Computed values

Within r2SCAN, Na2CuSbS4 (Amm2) is found to have a mean atomic volume of 25.1 Å³/atom.

Within r2SCAN, intermetallic LiMgIr$_{4}$Sn$_{4}$ (#25) (+0.75% isotropic strain within the (001) plane) is found to have a mean atomic volume of 18.6 Å³/atom.

Within PET-OMat-S (machine-learned potential), ordered Zr$_{0.25}$Ti$_{1.75}$N (#38) (ε_[100] = +1.6%, uniaxial) is found to have a mean atomic volume of 13.1 Å³/atom.

intermetallic ScAuIn$_{5}$ (#123) (ε_[001] = -1%, uniaxial) was studied in PET-OMAD-S (machine-learned potential), where its mean atomic volume equals 22.8 Å³/atom.

Within r²SCAN+D3(BJ), C$_{8}$H$_{6}$O$_{2}$ (#14) (remark: doubtful: the cell may not be fully relaxed) is found to have a mean atomic volume of 9.9 Å³/atom.

Within SevenNet-0 (machine-learned potential), intermetallic TiRuPtAl (#119) (remark: doubtful: it relaxed to a cell whose proportions differ from the given one's by over 8%) is found to have a mean atomic volume of 14.6 Å³/atom.

intermetallic Ti$_{8}$AgPdZn$_{2}$ (#139) was studied in PET-MAD-S 1.6 (machine-learned potential) (remark: doubtful: it relaxed to a cell whose proportions differ from the given one's by over 8%), where its mean atomic volume equals 16.4 Å³/atom.

potassium lanthanum oxide (KLaO$_{2}$) (#194) (under 10 GPa) was studied in r2SCAN, where its mean atomic volume equals 16.6 Å³/atom. As measured, KLaO2 (R-3m) at ambient pressure has a volume of 18.49 Å³/atom (diffraction).